{"compound": "AuGa2", "space_group": "Fm-3m", "method": "PBEsol", "average volume per atom [A^3/atom]": 18.7, "observed": "volume = 18.57 Å³/atom (diffraction)"}
{"compound": "Ga3P2As", "space_group": "P3m1", "method": "PET-OMAD-S (machine-learned potential)", "average volume per atom [A^3/atom]": 20.9}
{"compound": "CuScS2", "space_group": "P3m1", "system": "+1.6% [0001] uniaxial strain", "method": "LDA", "average volume per atom [A^3/atom]": 17.1, "observed": "unstrained CuScS2 (P3m1): volume = 18.40 Å³/atom (diffraction)"}
{"compound": "ZrSi2", "space_group": "Fddd", "method": "PBEsol", "average volume per atom [A^3/atom]": 16.2, "observed": "ZrSi2 (Cmcm): volume = 16.71 Å³/atom (diffraction)"}
{"compound": "cubic GaSb", "system": "-1% [001] uniaxial strain", "method": "PBEsol", "average volume per atom [A^3/atom]": 28.4}
{"compound": "rock-salt CaS", "system": "(111) in-plane biaxial strain of -0.8%", "method": "LDA", "average volume per atom [A^3/atom]": 21.5, "observed": "unstrained CaS (Fm-3m): volume = 23.03 Å³/atom (diffraction)"}
{"compound": "rock-salt CaO", "system": "-0.8% [111] uniaxial strain", "method": "rigid-ion Morse (force field)", "average volume per atom [A^3/atom]": 13.6, "observed": "unstrained CaO (Fm-3m): volume = 13.92 Å³/atom (298 K, diffraction)"}
{"compound": "MgLi2", "space_group": "Fd-3m", "method": "PW91", "average volume per atom [A^3/atom]": 20.0}
{"compound": "ZnTe", "space_group": "F-43m", "system": "(110) in-plane biaxial strain of -0.5%", "method": "rSCAN", "average volume per atom [A^3/atom]": 28.1, "observed": "unstrained ZnTe (F-43m): volume = 28.22 Å³/atom (diffraction)"}
{"compound": "Cu3Pt", "space_group": "Pm-3m", "method": "PBE", "average volume per atom [A^3/atom]": 13.0}
{"compound": "WTaCSi", "space_group": "P3m1", "method": "PBE", "average volume per atom [A^3/atom]": 13.2}
{"compound": "CsCl-type AuLu", "system": "(001) in-plane biaxial strain of +3%", "method": "PBE", "average volume per atom [A^3/atom]": 22.3, "observed": "unstrained AuLu (Pm-3m): volume = 21.35 Å³/atom (diffraction)"}
{"compound": "Ag", "space_group": "Fm-3m", "system": "at 6 GPa", "method": "PBEsol", "average volume per atom [A^3/atom]": 15.9, "observed": "Ag (Fm-3m) at ambient pressure: volume = 17.05 Å³/atom (293 K, diffraction)"}
{"compound": "zinc-blende ZnSe", "space_group": "F-43m", "method": "r2SCAN", "average volume per atom [A^3/atom]": 22.5, "observed": "volume = 22.76 Å³/atom (diffraction)"}
{"compound": "Bi2O2Se", "space_group": "I4/mmm", "system": "+1.5% biaxial strain in the (001) plane", "method": "PET-OMAD-S (machine-learned potential)", "average volume per atom [A^3/atom]": 18.7, "observed": "unstrained Bi2O2Se (I4/mmm): volume = 18.49 Å³/atom (diffraction)"}
{"compound": "wulfenite (MoPbO4)", "method": "PET-OMAD-S (machine-learned potential)", "average volume per atom [A^3/atom]": 14.7, "observed": "volume = 14.90 Å³/atom (diffraction)"}
{"compound": "CdCl2-type CdBr2", "method": "PET-OMat-S+D3(BJ) (machine-learned potential)", "average volume per atom [A^3/atom]": 29.2}
{"compound": "fcc Ca", "space_group": "Fm-3m", "system": "-1.5% biaxial strain in the (001) plane", "method": "PET-OMAD-S (machine-learned potential)", "average volume per atom [A^3/atom]": 40.1, "observed": "unstrained Ca (Fm-3m): volume = 43.93 Å³/atom (298 K, diffraction)"}
{"compound": "L10 AuCu", "space_group": "P4/mmm", "method": "PBEsol", "average volume per atom [A^3/atom]": 14.2, "observed": "volume = 14.39 Å³/atom (diffraction)"}
{"compound": "half-Heusler SnPtTi", "method": "AM05", "average volume per atom [A^3/atom]": 19.5, "observed": "volume = 19.48 Å³/atom (diffraction)"}
{"compound": "AlB2-type ScB2", "space_group": "P6/mmm", "method": "PBE", "average volume per atom [A^3/atom]": 10.1, "observed": "volume = 10.08 Å³/atom (diffraction)"}
{"compound": "PbSr", "space_group": "Cmcm", "method": "PET-OMAD-S (machine-learned potential)", "average volume per atom [A^3/atom]": 35.4, "observed": "volume = 35.66 Å³/atom (diffraction)"}
{"compound": "VZrC2", "space_group": "P4/mmm", "method": "r2SCAN", "average volume per atom [A^3/atom]": 11.1}
{"compound": "Zr2N2S", "space_group": "P-3m1", "method": "r2SCAN", "average volume per atom [A^3/atom]": 14.6, "observed": "volume = 14.43 Å³/atom (diffraction)"}